Simulation summary

- Li4ZnGa2 (110) (space group Cmcm): DFT-r2SCAN work function 3.5 eV
- NbRuB (301) (space group Pmma): DFT-r2SCAN work function 4.2 eV
- CuZnAuSiTe4 (space group I-4): phonons at Γ and the response to a field (r2SCAN+rVV10) static permittivity entered in the AMSET transport calculation 14.1, effective energy of the polar optical phonons 19 meV
- cubic perovskite BaNbO3 (space group Pm-3m): r2SCAN, from the Fermi surface mean free-carrier plasma frequency ωpl 4.69 eV
- La3Ti2Ge2Si2N11 (space group P4_2bc): TASK theoretical difference between the minimum direct gap and the fundamental gap with the TASK functional 0.00 eV
- Mg2ScS3 (space group P-3m1): r2SCAN+rVV10, from the optical spectrum plasma frequency of the Drude term 3.22 eV
- Fe8Co2Ga (space group C2/m): DFT-r2SCAN site magnetic moment (max.) 2.84 Bohr magnetons, volume magnetization μ0M 2.25 T, spin polarization ratio at the Fermi energy (absolute value) 31 %, min(E_non-FM) − EFM 85 meV per magnetic atom
- LuBiCl6 (space group C2), gap: HSE06, wavelength: 193, period: 100, width: 30, height: 150: Meep, on PBEsol with the gap of HSE06 WGP ER (λ = 193 nm) 43.8 dB, transmission of the wire grid at 193 nm 28 %
- CsSi3As3 (space group Pmn21): r2SCAN+rVV10 heat of formation -0.3 eV/atom
- HfGa (space group P4/mmm): DFT-r2SCAN heat of formation -0.4 eV/atom
- cuspidine-type Nd4Ga2O9: DFT-HSE06 heat of formation -3.0 eV/atom
- Rb2Zn2Sb2I (space group I4/mmm): DFT-r2SCAN net magnetization 0.0 μB/atom
- ZrFe5 (space group F-43m): DFT-r2SCAN site magnetic moment (max.) 3.14 Bohr magnetons, volume magnetization μ0M 1.68 T, spin polarization ratio at the Fermi energy (absolute value) 32 %, min(E_non-FM) − EFM 218 meV per magnetic atom
- In5Ga2N7 (space group P3_1): DFT-r2SCAN net magnetization 0.0 μB/atom
- orthorhombic calcium ferrate(IV): r2SCAN+U heat of formation -2.2 eV/atom
- Lu3Au3Sb4 (space group I-43d): DFT-HSE06 theoretical lowest direct bandgap 1.18 eV
- CsSb3O8 (space group P-3m1): DFT-r2SCAN volume per atom 19 Å3/atom
- Hf4C3Cl2 (space group P-3m1): r2SCAN+D4 shear elastic modulus 44 GPa, elastic modulus (E) 110 GPa
- CsFe2Te2 (space group Cmmm), (131) surface: DFT-r2SCAN VBM depth below vacuum 3.4 eV
- Zn2Ge3Te5 (space group R3m): r2SCAN with independent particles and HSE06's gap, at long wavelengths static birefringence Δn (IPA) 0.500, long-wavelength refractive index (IPA) 4.36
- Zn2WMo2O8 (space group Cmc21): DFT-HSE06 theoretical lowest direct bandgap 2.82 eV, theoretical E_gap with SO coupling 2.79 eV, volumetric mass density 7.36 g/cm3, ΔE vs. competing phases -10 meV per atom
- ordered Ga0.75Al1.25O3 (space group Pm), temperature: 300: DFT-r2SCAN c-axis lattice thermal conductivity at 300 K from the Boltzmann transport equation with r2SCAN 18.48 W/m-K
- Zn3Be11S13 (space group P1): DFT-r2SCAN volume per atom 16 Å3/atom
- MgMnB4 (131) (space group Cmmm): DFT-r2SCAN specific surface energy 2.1 J m-2
- CaSn3 (space group Pm-3m): DFT-r2SCAN volumetric mass density 6.18 g/cm3, ΔE vs. competing phases 53 meV per atom, energy of cohesion 3.32 eV/atom, N(EF) 0.24 per eV per atom; vs experimental value: density 6.01 g/cm³ (273 K)
- BeGeP2 (space group I-42d): DFT-r2SCAN bulk modulus K 91 GPa
- CdGaSbS (space group Pmn2_1): r2SCAN+rVV10 bulk modulus K 57 GPa
- SrBi2O4 (space group R-3m): HSE06+D3, of the electrons alone, at long wavelengths real part of the refractive index 2.075, birefringence δ 0.206
- HfSnGeO6 (space group P4_2nm): DFT-r2SCAN heat of formation -2.4 eV/atom
- AgCuF5 (space group C2/c): DFT-r2SCAN bulk modulus K 47 GPa
- Na2NiHfO4 (space group P2/c): r2SCAN+U bulk modulus K 116 GPa
- NaHoF4 (space group I41/a): r2SCAN0 heat of formation -4.1 eV/atom; vs experimental value: NaHoF4 (alloy, P-6): formation enthalpy -2308 kJ/mol (298 K, oxide melt solution calorimetry)